DFT results

Fe3DyB4O12 (space group R32) | PBE+U | volume per atom: 10 A^3/atom
AlGaAs2 (space group Cc) | LDA (remark: doubtful: it includes the strain energy of another functional's geometry) | ΔEf: -0.4 eV/atom
MgNaRbF4 (space group P4/mmm) | PBEsol | lowest zone-center optical phonon frequency (negative if imaginary): -142.0 1/cm
GeSiO4 (space group Cmmm), +0.5% uniaxial strain along [100] | MACE-MPA-0 (machine-learned potential) | volume per atom: 9 A^3/atom
Al4InSb5 (space group R3m), under an applied pressure of 2 GPa | PBE0 | calculated E_gap: 2.2 eV
α-Cr2O3 | HSE06 | calculated minimum direct band gap: 4.517 eV | maximum site-projected spin moment: 2.370 μ_B; vs measured: ordered moment 2.8 μB (for Cr, 4.2 K); Cr2O3 (corundum, R-3c): smallest direct gap 3.2 eV (film, 300 K, UV-Vis-IR absorption)
Rb2MgZnF6 (space group P4/mmm) | PBEsol | shear modulus (VRH average): 41.85 GPa | isotropic Young's modulus in the Voigt–Reuss–Hill (VRH) scheme: 106.2 GPa | elastic stiffness constant C11: 128.9 GPa | elastic stiffness constant C12: 49.70 GPa | elastic stiffness constant C13: 50.39 GPa
In2GaAlS6 (space group Cm) | HSE06@PBE | calculated E_gap: 2.0 eV